hcp indium was studied in HSE, where its calculated band gap equals 0.00 eV. Experiment gives In (phase not stated) a band gap of 0 eV (a metal, no gap).
AlInSc2N4 (#6) was studied in GGA-PBEsol, where its wavenumber of the lowest-lying optical phonon at the Brillouin zone centre (negative if imaginary) equals 113.3 cm⁻¹, its mean high-frequency relative permittivity equals 6.461 and its long-wavelength refractive index n∞ averaged over polarisation directions equals 2.542.
Within r²SCAN, Cs2CaCd2Se4 (C2/m) (-3% biaxial strain in the (010) plane, other dimensions held) is found to have an energy relative to the unstrained structure of 11.20 meV per atom and an average in-plane stress (tensile positive) of -1.983 GPa.
Within GGA-PBEsol, Rb3CsTeHI (#44) is found to have a mean high-frequency relative permittivity of 3.574 and a long-wavelength refractive index n∞ averaged over polarisation directions of 1.891.
NiMnCo2B2 (#42) ([001]–[100] shear strain: +0.75%) was studied in PBEsol+DMFT, where its maximum long-time d-shell magnetic moment in the paramagnetic phase equals 2.616 μB and its maximum equal-time d-shell moment equals 3.021 μB.
Sc2BiAs (R-3m) was studied in PET-OMAD-S (machine-learned potential), where its average volume per atom equals 22.8 A^3/atom.
MgGa2SnN4 (I-42m) was studied in LC-ωPBE, where its calculated Eg^dir equals 7.561 eV.
Within BLYP+D3(BJ), CaSrNI (#160) is found to have a CBM effective mass of 0.53 m0.
Within GGA-PBEsol, Sn2Ir (#225) is found to have a wavenumber of the lowest-lying optical phonon at the Brillouin zone centre (negative if imaginary) of 145.9 cm⁻¹.
Within SevenNet-0 (machine-learned potential), AlZn2 (#139) (remark: doubtful: it relaxed to a cell whose proportions differ from the given one's by over 8%) is found to have an average volume per atom of 16.0 A^3/atom.
ordered In0.5Ga0.5Se (#156) ([11-20]–[0001] shear strain: +3%) was studied in rVV10, where its energy relative to the unstrained structure equals 0.731 meV per atom and its shear component of the stress tensor equals 0.271 GPa.
Ag2PS4 (I-42m) was studied in WC, where its density of states N(E) averaged over approximately EF ± 0.2 eV equals 0.539 states/eV per atom.
Within PET-OMAD-S (machine-learned potential), InCu6Mg (#187) (remark: without LO-TO splitting) is found to have a highest optical phonon frequency at Γ of 291 cm⁻¹.
rhenium nitride tetrachloride (#79) was studied in DFT-LDA (remark: without LO-TO splitting), where its highest optical phonon frequency at Γ equals 979 cm⁻¹.
Mo2SrO4 (#141) was studied in LDA+U, where its highest spin moment of any atom equals 2.472 μB.
Within PET-OMAD-S (machine-learned potential), Ru5Ta2W (#42) is found to have an average volume per atom of 14.7 A^3/atom.
Within GGA-PBEsol, HfNbPd (P4/nmm) (on the lattice of HfNbAg) is found to have a density of states N(E) averaged over approximately EF ± 0.2 eV of 0.802 states/eV per atom, a Drude plasma energy ħω_p along the c axis of 3.973 eV, a bulk resistivity × MFP, directional mean of 12.56 10⁻¹⁶ Ω m², a product of resistivity and electron mean free path in the ab plane of 11.95 10⁻¹⁶ Ω m² and a (ρλ)_c of 13.98 10⁻¹⁶ Ω m².
Within DFT-LDA, TiHf2S3Se3 (#146) is found to have an average volume per atom of 20.9 A^3/atom.
ZnCd2MgSe4 (#160) was studied in M06-2X, where its calculated band gap equals 4.38 eV.
1T-HfSe2 (P-3m1) (-3.6% biaxial strain in the (0001) plane) was studied in HSE06+D3(BJ), where its calculated Eg^dir equals 1.851 eV. In the lab, unstrained HfSe2 (1T, P-3m1) shows a smallest direct gap of 2.02 eV (reflectivity).
Within GW (G₀W₀@PBEsol), Ag3AlGa2O6 (C2/m) (-1% uniaxial strain along [001]) is found to have a calculated band gap of 2.14 eV.
Within vdW-DF2, ordered Cd0.5Hg0.5Se (#160) is found to have a wavenumber of the lowest-lying optical phonon at the Brillouin zone centre (negative if imaginary) of 15.63 cm⁻¹.
Within GGA-PBEsol, GaAg3Ba2 (#25) is found to have a density of states N(E) averaged over approximately EF ± 0.2 eV of 0.615 states/eV per atom, a G_Hill of 14.17 GPa, an E_Hill of 37.84 GPa, a ν_VRH of 0.335, a polycrystalline longitudinal sound velocity of 2.932 km/s and a polycrystalline transverse sound velocity of 1.461 km/s.
Within HSE, PdBaN (#131) is found to have a calculated band gap of 0.00 eV.